r²SCAN predicts that tetragonal Ti2Ru2CoCuAl2 (space group P-4m2) (P-4m2-ordered, unlike-pair fraction 33%) has an a of 4.258 Å, a c-axis length of 5.877 Å, a D_calc of 7.392 g/cc and an average distance from each atom to its closest neighbor of 2.577 Å.
PBEsol predicts that Sr2Cr3As2O2 (space group I4/mmm) (no spin) has an a of 3.780 Å, a D_calc of 6.122 g/cc and an average distance from each atom to its closest neighbor of 2.281 Å. In the lab, Sr2Cr3As2O2 (tetragonal Sr2Mn3As2O2-type, I4/mmm) shows a = 4.008, c = 18.83 Å (300 K, powder XRD Rietveld refinement).
PBEsol+DMFT predicts that triclinic Pt-Co compound Pt7Co4 (space group P-1) has a largest screened d-shell local moment in the paramagnetic phase of 1.645 Bohr magnetons, a largest instantaneous d-shell magnetic moment of 1.927 Bohr magnetons and a mass enhancement factor of 3.654.
r²SCAN predicts that K4NiPdTe4 (space group C2/m) has a calculated electronic band gap of 0.61 eV.
LDA (VWN) predicts that hexagonal MoReTe4 (molybdenum rhenium telluride) (space group P-6m2) (pressurized to 6 GPa) has a DOS near E_F (about ±0.2 eV) of 0.618 states/eV per atom.
r2SCAN+D3(BJ) gives Sn4S5Se2Te (space group P3m1) (-2.25% uniaxial strain along [11-20]) a calculated electronic band gap of 0.00 eV.
HSE06+D3(BJ) gives triclinic C2H14F4O5SeZr (space group P-1) a calculated minimum vertical band gap of 6.445 eV.
HSE06 gives rhombohedral Sr-Co-Cu-Zn compound SrCoCuZn (space group R3m) (in the unit cell of SrPdCuZn) a calculated electronic band gap of 0.00 eV.
PET-MAD-S 1.6 (machine-learned potential) gives β-cristobalite-type GeO2 (space group I-42d) an elastic modulus C44 of 22.12 GPa, a Poisson's ratio (Hill) of 0.212, an aggregate compressional wave velocity V_P of 3.902 km/s, a polycrystalline transverse sound velocity of 2.359 km/s and a Debye temperature from elastic constants of 308.4 K. Experimentally, GeO2 (amorphous, vitreous) has a Poisson's ratio of 0.19 (77 K). Experimentally, GeO2 (rutile, P42/mnm) has a longitudinal speed of sound of 8.56 km/s (298 K) and a transverse speed of sound of 4.9 km/s (298 K). Experimentally, GeO2 (tetragonal, P42/mnm) has a Debye temperature of 870 K.
TM predicts that monoclinic Ta-Pt-Ni compound Ta3Pt2Ni (space group P2_1/m) (in the unit cell of Zr3Pt2Ni) has a DOS near E_F (about ±0.4 eV) of 0.858 states/eV per atom.
WC gives rhombohedral Fe-Zn compound Fe3Zn (space group R-3m) (spin-unpolarized) a DOS near E_F (about ±0.4 eV) of 1.446 states/eV per atom.
MACE-MPA-0 (machine-learned potential) predicts that CdMg4Se3Te2 (space group Cm) has a Voigt–Reuss–Hill shear modulus of 15.57 GPa, an E_Hill of 41.54 GPa, a Poisson's ratio (Hill) of 0.334, an aggregate compressional wave velocity V_P of 4.032 km/s, a polycrystalline transverse sound velocity of 2.013 km/s and a Debye temperature from elastic constants of 215.6 K.
PBEsol predicts that orthorhombic CsCoS2 (cesium cobalt sulfide) (space group Immm) (-2.25% (100) biaxial strain) has a DOS near E_F (about ±0.2 eV) of 0.712 states/eV per atom, a spin polarization near the Fermi level of -32.59 %, a highest spin moment of any atom of 0.470 Bohr magnetons, an E_strain of 4.204 meV per atom and an average in-plane stress (tensile positive) of -1.058 GPa.
PBEsol gives orthorhombic Mn-Pt-Cd compound MnPt4Cd3 (space group Pmmm) an aggregate compressional wave velocity V_P of 4.096 km/s, a polycrystalline transverse sound velocity of 1.998 km/s and a Debye temperature from elastic constants of 264.6 K.
PBEsol predicts that orthorhombic Ca2LaPt2PdGe3 (space group Amm2) (in the unit cell of Ca2LaPt2PdSn3) has a DOS near E_F (about ±0.2 eV) of 0.548 states/eV per atom, a Voigt–Reuss–Hill shear modulus of 17.54 GPa, an E_Hill of 46.56 GPa, a Poisson's ratio (Hill) of 0.327, an aggregate compressional wave velocity V_P of 2.961 km/s and a polycrystalline transverse sound velocity of 1.501 km/s.
SCAN gives tetragonal Ta-Ir compound TaIr8 (space group I4/mmm) a calculated electronic band gap of 0.00 eV.
PBEsol predicts that tetragonal BaCuPO4 (space group I-4) has a calculated minimum vertical band gap of 1.348 eV.
HSE06 gives Y2MnPt3Si4 (space group P-4m2) an elastic modulus C33 of 239.8 GPa, an elastic modulus C44 of 73.13 GPa, a Poisson's ratio (Hill) of 0.315, an aggregate compressional wave velocity V_P of 5.267 km/s, a polycrystalline transverse sound velocity of 2.737 km/s and a Debye temperature from elastic constants of 357.8 K.
OFR2 predicts that MgPd5Al4 (space group P4/mmm) (-3% biaxial strain in the (100) plane) (remark: doubtful) has an E_strain of 10.74 meV per atom.
HSE12s predicts that trigonal Ag2CrO2 (silver chromium oxide) (space group P-3m1) (two-up, one-down spin sequence) has a magnetization M of 0.20 μB per atom.
EAM (force field) predicts that tetragonal Zr-Fe-Pd compound ZrFePd2 (space group I4/mmm) has a min. optical phonon freq. at Γ (imag. as negative) of 138.3 cm⁻¹.
BEEF-vdW gives trigonal Ta-W compound Ta2W7 (space group P-3m1) (remark: doubtful: it includes the strain energy of another functional's geometry) an E_f of -0.08 eV/atom.
HSE06 predicts that orthorhombic Rb2LiAgBr2Cl2 (space group Pmm2) has a strong-absorption onset (α = 10 μm⁻¹) of 5.372 eV, a R(589 nm) of 7.635 %, a n(589 nm) of 1.764, an absorption index k at 589 nm of 0.000, a n(193 nm) of 2.055 and an absorption index k at 193 nm of 0.205.
r²SCAN gives tetragonal Cs2SH2Br4 (space group I4/mmm) a mean atomic volume of 32.7 Å³/atom.